Task: estimate the r²SCAN result for YZr3In2 (P4/mmm).
Answer: volume 23.9 Å³/atom

Task: estimate the r²SCAN result for InBO2 (P1).
Answer: volume 15.8 Å³/atom

Task: estimate the HSE result for Be2AlPN4 (P-4m2).
Answer: volume 8.4 Å³/atom

Task: estimate the r2SCAN+rVV10 result for LiMgGa2AlTe4 (P21/c).
Answer: volume 29.8 Å³/atom

Q: What does r²SCAN give for KNaLiP7 (P212121)?
A: The volume is 24.4 Å³/atom.

Q: What does GGA-PBEsol give for Y9HgTaW5O32 (P2)?
A: The volume is 12.4 Å³/atom.

Task: estimate the GGA-PBEsol result for Sc4SiSe3 (I4/mmm).
Answer: volume 19.7 Å³/atom

Task: estimate the r2SCAN+rVV10 result for SnSbSe3 (P21/m).
Answer: volume 26.7 Å³/atom

Q: What does HSE give for SrPtO3 (Cmcm)?
A: The volume is 12.3 Å³/atom.

Task: estimate the HSEsol result for La2YTa2SbO12 (C2/c).
Answer: volume 12.9 Å³/atom

Q: What does HSE give for CuHgInTe3 (C2221)?
A: The volume is 32.1 Å³/atom.

Q: What does HSEsol give for Al2CTe (Pna21)?
A: The volume is 18.3 Å³/atom.

Q: What does r2SCAN+rVV10 give for Ru2AlGe2 (P-4c2)?
A: The volume is 15.1 Å³/atom.

Q: What does r²SCAN give for Fe8NiRh3 (P4/mmm)?
A: The volume is 12.6 Å³/atom.

Task: estimate the r2SCAN+rVV10 result for tetragonal barium titanate (P4mm).
Answer: volume 12.8 Å³/atom
In the lab, BaTiO3 (P4mm) shows a volume of 12.81 Å³/atom (298 K, diffraction).

Q: What does HSE give for Be3SeS2 (Imm2)?
A: The volume is 15.2 Å³/atom.

Task: estimate the r²SCAN result for Hf7TiO16 (P1).
Answer: volume 11.0 Å³/atom

Task: estimate the r²SCAN result for DyCuSi (P63/mmc).
Answer: volume 18.4 Å³/atom
When DyCuSi (P63/mmc) is measured, the volume is 18.40 Å³/atom (diffraction).

Q: What does r²SCAN give for Pd2WO4 (C2/c)?
A: The volume is 12.6 Å³/atom.

Q: What does r²SCAN give for BaLaPd2O4 (P4/mmm)?
A: The volume is 15.2 Å³/atom.

Task: estimate the r²SCAN result for cobalt dioxide (Pbcn).
Answer: volume 8.4 Å³/atom
When CoO2 (Cm) is measured, the volume is 10.12 Å³/atom (diffraction).

Q: What does r²SCAN give for Hf3Te (Pm-3n)?
A: The volume is 21.4 Å³/atom.

Task: estimate the r2SCAN+rVV10 result for 1T-vanadium diselenide.
Answer: volume 20.6 Å³/atom

Task: estimate the r²SCAN result for nickel(II) sulfide (P42/m).
Answer: volume 14.4 Å³/atom
Measurements on NiS (R3m) find a volume of 14.02 Å³/atom (diffraction).